Simulation summary

[PBEsol0] AgLiNaSb [P6_3mc]: volume = 21 Å³/atom
[rVV10] AlAsSe3 [C2/m] (remark: without LO-TO splitting): highest zone-center phonon = 364 cm-1
[DFT-r2SCAN] AlGa6N8Y [P-42m]: calculated band gap = 2.2 eV
[DFT-PBEsol] MgRhCuIn [Pmmm]: density of states within about 0.2 eV of the Fermi level = 0.462 states/eV per atom, mean Fermi velocity = 5.833 10⁵ m/s, shear modulus (Hill average) = 36.16 GPa, Young's modulus (Hill average) = 98.78 GPa, Drude plasma energy (mean over directions) = 5.968 eV, resistivity times mean free path, ρλ (mean over directions) = 10.13 10⁻¹⁶ Ω m²
[DFT-PBEsol] ZrTiNSe [R3m]: density of states within about 0.2 eV of the Fermi level = 0.562 states/eV per atom, mean Fermi velocity = 4.078 10⁵ m/s, shear modulus (Hill average) = 106.3 GPa, Young's modulus (Hill average) = 264.6 GPa, elastic constant C11 = 293.1 GPa, elastic constant C12 = 85.89 GPa
[PBEsol+D3(BJ)+U] Se4TeZn5 [R3m]: hole mass (harmonic mean over directions) = 0.279 m_e
[DFT-PBEsol] BaRbSb [P6_3/mmc]: shear modulus (Hill average) = 15.55 GPa, Young's modulus (Hill average) = 38.38 GPa, elastic constant C11 = 46.61 GPa, elastic constant C12 = 20.92 GPa, elastic constant C13 = 10.34 GPa
[MS1] SnTe [P63/mmc]: volume = 40 Å³/atom [expt.: SnTe (Fm-3m): volume 31.45 Å³/atom (diffraction)]
[r2SCAN+D3(BJ)-ATM] alpha-V2O5 [Pmmn], +0.75% shear strain between [010] and [100]: static dielectric constant = 17 [expt.: unstrained V2O5 (Pmmn): static permittivity 13.84]
[PET-OMAD-S (machine-learned potential)] CsK2Sb [Fm-3m]: shear modulus (Hill average) = 9.10 GPa, Young's modulus (Hill average) = 22.31 GPa, elastic constant C11 = 21.85 GPa, elastic constant C12 = 9.41 GPa, elastic constant C44 = 11.75 GPa, Poisson's ratio (Hill average) = 0.226
[DFT (LDA)] NiPtTe10 [C2/m]: density of states within about 0.4 eV of the Fermi level = 0.445 states/eV per atom
[ωB97X] SiC [P-6m2], +0.5% uniaxial strain along [11-20]: calculated band gap = 7.2 eV [expt.: unstrained SiC (phase not stated): band gap 3.3 eV]
[PET-OMAD-S (machine-learned potential)] Ag2AlAu2 [C2/m]: elastic Debye temperature = 192.1 K
[DFT-r2SCAN] Au2SeSnTe3Zn [Cm]: volume = 30 Å³/atom
[DSH+SOC] La3LuO6 [P3m1]: calculated band gap = 6.5 eV
[PET-OMAD-S (machine-learned potential)] Cu2SnGeP4 [I-4]: lowest optical phonon at the zone centre (negative if imaginary) = 84.94 cm⁻¹
[DFT-r2SCAN] SSn4Te3 [R-3m], +2% uniaxial strain along [11-20]: volume = 30 Å³/atom
[PET-OMAD-S (machine-learned potential)] Ca3Mg3Zn2 [P-62m]: elastic constant C44 = 21.28 GPa, Poisson's ratio (Hill average) = 0.298, longitudinal speed of sound in a polycrystal = 4.396 km/s, transverse speed of sound in a polycrystal = 2.360 km/s, elastic Debye temperature = 264.7 K
[PBEsol+DMFT] CoTe5 [P2/m]: largest lasting moment of a d shell in the paramagnet = 0.345 μB, largest instantaneous moment of a d shell = 1.353 μB, mass enhancement of the quasiparticles = 1.271
[DFT-r2SCAN] AgLiSb2Sr2 [P-6m2]: formation energy = -1.0 eV/atom
[SCAN+rVV10] MgCd2ZnTe4 [R3m]: formation energy = -0.6 eV/atom
[DFT-HSE06] Mg3Zn [P-6m2]: lowest optical phonon at the zone centre (negative if imaginary) = 82.51 cm⁻¹
[DFT-PBEsol] In6NP5 [Pmm2]: volume = 23 Å³/atom
[PET-MAD-S 1.6 (machine-learned potential)] F6PbZr [Fm-3m]: shear modulus (Hill average) = 14.07 GPa, Young's modulus (Hill average) = 38.62 GPa, elastic constant C11 = 126.5 GPa, elastic constant C12 = 12.30 GPa, elastic constant C44 = 2.39 GPa, Poisson's ratio (Hill average) = 0.372
[DFT-HSE06] ScKSe2 [R3m]: calculated band gap = 2.5 eV
[GFN1-xTB (tight binding)] Pb2SeTe [Pmm2], +0.8% uniaxial strain along [010]: lowest optical phonon at the zone centre (negative if imaginary) = -41.68 cm⁻¹
[DFT-r2SCAN] Ga2NiY [R-3m], on the lattice of YNiSi2: resistivity at 300 K = 21 μΩ cm
[DFT-PBEsol] AuLuS3Sr [Cmcm]: bulk modulus = 63 GPa
[vdW-DF-C09] Pb4SSe2Te [R3m]: formation energy = -0.6 eV/atom
[BLYP] Ba3HfO9PbSn [P3m1], on the lattice of Ba3HfTiSnO9: calculated smallest direct gap = 1.411 eV
[r2SCAN+D3(BJ)-ATM] AlIn3NP3 [Cm]: volume = 21 Å³/atom
[DFT-r2SCAN] Ti2ZnSn [I4/mmm]: lattice constant a = 4.054 Å, lattice constant c = 8.282 Å, density = 6.826 g/cm³, mean distance to the nearest neighbour = 2.867 Å